Computed values

## NaLi3S2 (P-4m2)
DD-r2SCANH results
calculated E$_{g}$ (direct): 5.498 eV

## rhombohedral Zn$_{3}$CdSe$_{3}$Te (R3m)
optB88-vdW results
calculated E$_{g}$ (direct): 0.408 eV

## AgAlS2 (Pna21), at 6 GPa
DD-RSH-CAM results
calculated E$_{g}$ (direct): 4.217 eV
measured: AgAlS2 (I-42d) at ambient pressure: band gap = 3.19 eV (single crystal, 300 K, thermoreflectance)

## Na3H2F (Immm)
AK13 results
calculated E$_{g}$ (direct): 8.795 eV

## MgZnCdBeSe4 (I-4, tetragonal)
PBEsol results
calculated E$_{g}$ (direct): 1.804 eV

## chalcopyrite magnesium silicon phosphide
HSE06 results
calculated E$_{g}$ (direct): 2.003 eV
measured: band gap = 2.34 eV (chalcopyrite, UV-vis-NIR transmittance)

## ScOF (Pnma)
B1WC results
calculated E$_{g}$ (direct): 6.812 eV

## CdTe (cadmium telluride), uniaxially strained by +1.6% along [110], zero transverse strain
HSE06 results
calculated E$_{g}$ (direct): 1.417 eV
energy difference ΔE with respect to the unstrained lattice: 1.747 meV/atom
uniaxial stress σ (positive in tension): 0.981 GPa
measured: unstrained CdTe (F-43m): band gap = 1.44 eV

## Na2LaBiS4 (P2/m), +1.5% uniaxial strain along [100], other dimensions held
PBEsol results
calculated E$_{g}$ (direct): 2.107 eV

## β-HfBaP$_{2}$O$_{8}$
HSE06 results
calculated E$_{g}$ (direct): 6.411 eV

## HfGeSi2O8 (Immm)
r2SCAN results
calculated E$_{g}$ (direct): 3.279 eV

## AlInGa2S4Se2 (P1), +0.8% uniaxial strain along [010]
DD-RSH-CAM results
calculated E$_{g}$ (direct): 2.239 eV

## orthorhombic AuAg$_{3}$Ca$_{4}$P$_{4}$ (Imm2)
HSE06 results
calculated E$_{g}$ (direct): 0.413 eV

## Ba2SrCaS4 (Cmmm)
LDA results
calculated E$_{g}$ (direct): 1.991 eV

## Cd2GaBiO6 (R3), on the lattice of Cd2AlBiO6
PBE0+SOC results
calculated E$_{g}$ (direct): 2.580 eV

## wurtzite boron arsenide (P6$_{3}$mc), at 8 GPa
WC results
calculated E$_{g}$ (direct): 2.421 eV
measured: BAs (F-43m) at ambient pressure: smallest direct gap = 4.12 eV (298 K, ellipsometry)

## Ag2CdGeSe2Te2 (C2)
GW (G0W0@r2SCAN) results
calculated E$_{g}$ (direct): 0.630 eV

## rhombohedral TaBiBa$_{2}$O$_{6}$ (R$\bar{3}$)
WC results
remark: doubtful: the cells may differ in a second way, such as a distortion that only some of them made, so their differences needn't come from the stated change
calculated E$_{g}$ (direct): 2.546 eV
measured: TaBiBa2O6 (R-3): band gap = 3.2 eV (film, 40 nm, optical absorption)

## orthorhombic In$_{4}$PAs$_{3}$ (Amm2)
HSEsol results
calculated E$_{g}$ (direct): 0.484 eV

## monoclinic ZrHf$_{3}$O$_{8}$ (C2/m)
r2SCAN results
calculated E$_{g}$ (direct): 4.316 eV

## zinc-blende magnesium selenide, biaxially strained by +2.4% in the (111) plane, cell otherwise fixed
HSE06 results
calculated E$_{g}$ (direct): 3.313 eV
measured: unstrained MgSe (zinc blende, F-43m): band gap = 4.05 eV (300 K)

## tetragonal Lu$_{2}$Sr$_{3}$O$_{5}$Te (P4/mmm), in the unit cell of Sr$_{3}$Sc$_{2}$O$_{5}$Te
r2SCANh results
calculated E$_{g}$ (direct): 3.341 eV
median photon energy of the optical transitions: 7.868 eV

## GaAs (gallium arsenide)
ωB97X results
calculated E$_{g}$ (direct): 5.474 eV
measured: band gap = 1.4 eV (zincblende)

## trigonal Zn$_{5}$MgSe$_{6}$ (P3m1)
AM05 results
calculated E$_{g}$ (direct): 1.356 eV

## TiGe3C4 (P3m1)
rSCAN results
calculated E$_{g}$ (direct): 1.804 eV

## rhombohedral Pb$_{3}$GeSe$_{4}$ (R$\bar{3}$m)
HSE06 results
calculated E$_{g}$ (direct): 0.461 eV

## monoclinic Au$_{2}$CsCl$_{2}$I (P2$_{1}$/m)
HSE06 results
calculated E$_{g}$ (direct): 2.487 eV

## zinc-blende boron phosphide (F$\bar{4}$3m), +1.5% [001]/[110] shear strain
RS-DDH results
calculated E$_{g}$ (direct): 3.963 eV
measured: BP (F-43m): smallest direct gap = 4.25 eV (film, photo- and electroreflectance)

## monoclinic Li$_{3}$Cs$_{2}$I$_{5}$ (C2/m)
WC results
calculated E$_{g}$ (direct): 3.868 eV

## rhombohedral MgCaS$_{2}$O$_{8}$ (R$\bar{3}$)
GW (G0W0@HSE06) results
calculated E$_{g}$ (direct): 9.788 eV

## monoclinic TlRb$_{5}$C$_{2}$O$_{6}$F$_{2}$ (Pm)
HISS+SOC results
calculated E$_{g}$ (direct): 5.956 eV

## RuGa2 (Fddd), +0.75% biaxial strain in the (001) plane
HSE06 results
calculated E$_{g}$ (direct): 1.558 eV